Simulation summary

monoclinic CoPt2NiSi4 (Pm), +4.5% shear strain between [001] and [010]; PBEsol; mean distance to the nearest neighbour 2.300 Å; shortest distance from Pt to its first shell of neighbours 2.368 Å; longest distance from Pt to its first shell of neighbours 2.873 Å
wurtzite gallium(III) nitride (P63mc); PBE+D3; lowest optical phonon at the zone centre (negative if imaginary) 132.7 cm⁻¹
In2PSb (P-4m2); PET-MAD-S 1.6 (machine-learned potential); shear modulus (Hill average) 24.36 GPa; Young's modulus (Hill average) 63.27 GPa; elastic constant C11 90.11 GPa; elastic constant C12 24.96 GPa; elastic constant C13 41.60 GPa; elastic constant C33 74.62 GPa
orthorhombic aluminium phosphate (Pnma); PBEsol; volume 10 Å³ per atom; vs observed: AlPO4 (P3221): volume 12.88 Å³/atom (298 K, diffraction)
orthorhombic Ta3CB2 (Amm2); MACE-MPA-0 (machine-learned potential); volume 12 Å³ per atom
wurtzite BeSe (P63mc); GW (G0W0 from PBE); computed band gap 4.4 eV; vs observed: BeSe (F-43m): band gap 4.2 eV
CuZr (Cm), +0.8% uniaxial strain along [100]; PBEsol; computed band gap 0.0 eV
cubic indium monoselenide (F-43m); r2SCAN+rVV10; density of states within about 0.2 eV of the Fermi level 0.586 states/eV per atom; mean Fermi velocity 4.876 10⁵ m/s
Ge7Sn (P3m1), +1.5% biaxial strain in the (0001) plane; PBE; lowest optical phonon at the zone centre (negative if imaginary) 39.30 cm⁻¹
Ti2SnO6 (C222); r²SCAN (remark: doubtful: it includes the strain energy of another functional's geometry); formation energy -2.6 eV per atom
GeTiO4 (Cmmm); PBE; hole mass (harmonic mean over directions) 1.805 m_e
BiScSTe2, 2D sheet, +1% biaxial strain in its plane; PBEsol (remark: doubtful); electron affinity 5.1 eV
rhombohedral LaPb2TaO6 (R-3); SevenNet-l3i5+D3(BJ) (machine-learned potential); elastic constant C44 41.88 GPa; Poisson's ratio (Hill average) 0.346; longitudinal speed of sound in a polycrystal 4.075 km/s; transverse speed of sound in a polycrystal 1.979 km/s; elastic Debye temperature 265.4 K
cubic PbCaZrHfO6 (F-43m); PBE; volume 14 Å³ per atom
monoclinic Li2GaVO4 (C2/m); PBEsol; mean distance from the V site to its 6 nearest neighbours 2.014 Å
MoSeTe (P-3m1), +2.4% biaxial strain in the (0001) plane, other dimensions held; rev-vdW-DF2; hole mass (harmonic mean over directions) 0.997 m_e; energy relative to the unstrained cell 13.83 meV/atom; mean in-plane stress, positive in tension 3.978 GPa
trigonal Hf2MoCN2 (P3m1), -0.5% biaxial strain in the (0001) plane; revPBE; density of states within about 0.2 eV of the Fermi level 0.347 states/eV per atom
SnGeO4 (Pmn21), -0.8% biaxial strain in the (001) plane; PET-OMat-S (machine-learned potential); energy relative to the unstrained cell 1.355 meV/atom; mean in-plane stress, positive in tension -2.459 GPa
YSc2In3N6 (C2/m), +0.8% uniaxial strain along [010]; PBEsol; volume 12 Å³ per atom
MnPTe3, 2D sheet; LDA; density of states within about 0.2 eV of the Fermi level 0.913 states/eV per atom; spin polarisation near the Fermi level -55.31 %
tetragonal In3PSb2 (I-4m2); PBE; bulk modulus 42 GPa
cubic ZnTeO4 (F-43m); PBEsol; shear modulus (Hill average) 7.13 GPa; Young's modulus (Hill average) 20.62 GPa; elastic constant C11 68.65 GPa; elastic constant C12 62.00 GPa; elastic constant C44 11.80 GPa; Poisson's ratio (Hill average) 0.447
tetragonal AlBP2 (P-4m2); PBEsol+D3(BJ) (remark: without LO-TO splitting); highest zone-center phonon 678 cm⁻¹
tetragonal ScInAlN3 (I4mm), +2% uniaxial strain along [110]; GW (G0W0 from PBE); computed smallest direct gap 2.120 eV